First-principles data

Formula; Symmetry; Case; experimental value; Functional; Remark; Result
BiAsTe; P3m1; -; -; r2SCAN+D3(BJ); doubtful: it includes the strain energy of another functional's geometry; formation energy -0.03 eV/atom
CuGaW2O8; P2; -0.75% biaxial strain in the (100) plane; -; DFT-PBEsol; -; "longest distance from Cu to its first shell of neighbours 2.175 Å; strain normal to the (100) plane 0.786 %"
Tl3AsS3; R3m; under an applied pressure of 1.5 GPa; Tl3AsS3 (R3m) at ambient pressure: volume 26.41 Å³/atom (diffraction); DFT-PBE; -; volume 26.7 Å³/atom
rocksalt SnAs; -; -; a = 5.7 Å (rock salt); DFT-PBEsol; -; "density 6.881 g/cm³; mean distance to the nearest neighbour 2.859 Å; lattice constant a 5.718 Å; mean distance from the As site to its 6 nearest neighbours 2.859 Å"
B2 TiRh; Pm-3m; -; -; DFT-PBE; -; density of states within about 0.2 eV of the Fermi level 1.534 states/eV per atom
Hf2N; P42/mnm; -; -; PW91; -; density of states within about 0.2 eV of the Fermi level 0.418 states/eV per atom
Co3Pd; C2/m; -; -; EAM (force field); -; lowest optical phonon at the zone centre (negative if imaginary) 115.8 cm⁻¹
VO2(R); -; uniaxial [001] strain of -1.2%; -; DFT-PBE; -; "density of states within about 0.2 eV of the Fermi level 0.455 states/eV per atom; spin polarisation near the Fermi level 93.49 %; largest spin moment on one atom 1.167 μB"
PbSnZr2O6; P4/mmm; -; -; SevenNet-0 (machine-learned potential); -; formation energy -2.35 eV/atom
Mo3Al5; P4/mmm; under +1.5% shear between [110] and [001]; -; EAM (force field); -; "energy relative to the unstrained cell 0.356 meV/atom; shear stress 0.441 GPa"
Cd4SeTe3; P4/mmm; -; -; PET-OMat-S (machine-learned potential); -; volume 27.6 Å³/atom
spinel CdAl2Se4; -; -; -; DFT-PBE; -; "hole mass (harmonic mean over directions) 0.562 m_e; shear modulus (Hill average) 25.98 GPa; Young's modulus (Hill average) 68.55 GPa; elastic constant C11 79.87 GPa; elastic constant C12 54.89 GPa"
3C-Ag; -; -; volume 16.87 Å³/atom (diffraction); DFT (LDA); -; volume 16.0 Å³/atom
WSe2; -; two-dimensional structure; -; DFT (LDA); -; electron affinity 3.69 eV
Pb6MgSe7; R-3m; -; -; MACE-MPA-0 (machine-learned potential); without LO-TO splitting; highest zone-center phonon frequency 229 cm-1
Mo2N; I41/amd; -; formation enthalpy -69.61 kJ/mol (powder, 298 K, combustion calorimetry); PW91; doubtful: it includes the strain energy of another functional's geometry; formation energy -0.41 eV/atom
Ta3Ni2Al4; C222; -; -; SevenNet-l3i5 (machine-learned potential); -; volume 15.5 Å³/atom
Sc2GaAl3N6; Cm; -; -; MACE-MPA-0 (machine-learned potential); -; formation energy -1.21 eV/atom
TiVO4; Pmn21; (001)-plane biaxial strain: +1.5%; -; MACE-MPA-0 (machine-learned potential); -; "energy relative to the unstrained cell 3.827 meV/atom; mean in-plane stress, positive in tension 3.833 GPa"
Co4HfZrSi4; C2/m; -; -; SevenNet-0 (machine-learned potential); -; volume 13.5 Å³/atom
AgCuAuSn; F-43m; -; -; DFT-PBEsol; -; "density of states within about 0.2 eV of the Fermi level 0.227 states/eV per atom; mean Fermi velocity 10.99 10⁵ m/s"
ScSbO4; I41/amd; -; -; DFT-PBEsol; -; static dielectric constant 22.0
WVSTe3; P3m1; -; -; rVV10; -; largest spin moment on one atom 0.875 μB
SrZrCo4Ge4; C2/m; (010)-plane biaxial strain: +2.25%, cell clamped out of plane; -; DFT-PBEsol; -; "density of states within about 0.2 eV of the Fermi level 0.690 states/eV per atom; mean in-plane stress, positive in tension 6.217 GPa"
Cu2ZnSnO4; P-3m1; -; -; DFT-PBE; -; density of states within about 0.2 eV of the Fermi level 0.629 states/eV per atom
Al3As2Sb; I-4m2; uniaxial [001] strain of +1.5%; -; DFT-PBE; -; volume 25.8 Å³/atom
TiSiC2; R3m; (0001)-plane biaxial strain: +1%; -; optB88-vdW; -; calculated smallest direct gap 1.427 eV
InGaAsSb; P3m1; (0001)-plane biaxial strain: +1%, cell clamped out of plane; -; DFT-PBE; -; "density of states within about 0.2 eV of the Fermi level 0.120 states/eV per atom; energy relative to the unstrained cell 1.774 meV/atom; mean in-plane stress, positive in tension 0.975 GPa"
ZnCl2; -; two-dimensional structure; -; DFT-PBEsol; -; mean in-plane Young's modulus of the sheet 39.19 N/m
SnGe3Te4; Cm; (001)-plane biaxial strain: +2.4%, cell clamped out of plane; -; SCAN; -; mean electron effective mass 0.21 m_e
BaSrHfTiO6; P4/nmm; (001)-plane biaxial strain: -2.25%; -; DFT-PBEsol; -; "lattice constant a 5.601 Å; lattice constant c 8.139 Å; density 7.117 g/cm³; mean distance to the nearest neighbour 2.133 Å; shortest distance from Ba to its first shell of neighbours 2.801 Å; longest distance from Ba to its first shell of neighbours 2.878 Å"
Bi3Sb5; R3m; -0.75% biaxial strain in the (0001) plane; -; PBE0; -; calculated smallest direct gap 0.992 eV